1. PtCoNi2Si8 in R3m, at 6 GPa: DFT (PBE) density of states within about 0.4 eV of the Fermi level 0.218 states/eV per atom
2. trigonal AgCl6InTl2 in P-3m1: DFT (PBE) (remark: doubtful) hole mass (harmonic mean over directions) 2.541 m_e
3. famatinite Ga0.75Al0.25As, +1% biaxial strain in the (100) plane: GFN1-xTB (tight binding) volume 23.6 Å³/atom
4. Sc5AlN6 in P31m: RPBE mean electron mass 0.48 m_e
5. HfN in P63/mmc, -1% biaxial strain in the (0001) plane: PET-OMat-S (machine-learned potential) energy relative to the unstrained cell 4.067 meV/atom, mean in-plane stress, positive in tension -5.643 GPa
6. Ga4Se3S in P3m1, P3m1 order with 0% unlike pairs: PBE+D3(BJ) volume 23.6 Å³/atom
7. monoclinic ordered Sn0.125Si0.875 in Pm: DFT (PBEsol) shortest distance from Si to its first shell of neighbours 2.313 Å, longest distance from Si to its first shell of neighbours 2.568 Å
8. L12 NbRu3 in Pm-3m: CHGNet 0.3.0 (machine-learned potential) bulk modulus 238 GPa
9. monoclinic Ge2N8Si3Zr in C2: PBE0@PBE computed smallest direct gap 4.048 eV
10. Ni2GeSi in P21/m, +2% biaxial strain in the (001) plane: DFT (r2SCAN) density of states within about 0.4 eV of the Fermi level 0.259 states/eV per atom
11. Ag2NiSn in Fm-3m: DFT (PBEsol) lattice constant a 6.396 Å, density 9.979 g/cm³, mean distance to the nearest neighbour 2.770 Å
12. hexagonal NbScTe4 in P-6m2: PBE+D3(BJ) density of states within about 0.2 eV of the Fermi level 0.998 states/eV per atom, elastic constant C11 53.11 GPa, elastic constant C12 55.73 GPa, elastic constant C13 17.10 GPa, elastic constant C33 54.60 GPa, elastic constant C44 11.67 GPa
13. tetragonal Ba2MnReSb4 in I-4m2, +1.5% uniaxial strain along [110]: DFT (PBE) volume 29.6 Å³/atom
14. tetragonal ordered Sn0.25Si0.75 in P-4m2: DFT (PBE) volume 23.9 Å³/atom
15. elpasolite cesium silver antimony chloride, +3% biaxial strain in the (001) plane, other dimensions held: DFT (PBEsol) lowest optical phonon at the zone centre (negative if imaginary) 22.56 cm⁻¹, mean electronic relative permittivity 4.543, long-wavelength refractive index (mean over directions) 2.132, birefringence (extraordinary less ordinary index) 0.063
16. rock-salt SnSe in Fm-3m: DFT (PBE) volume 27.8 Å³/atom; vs lab value: volume 27.27 Å³/atom (diffraction)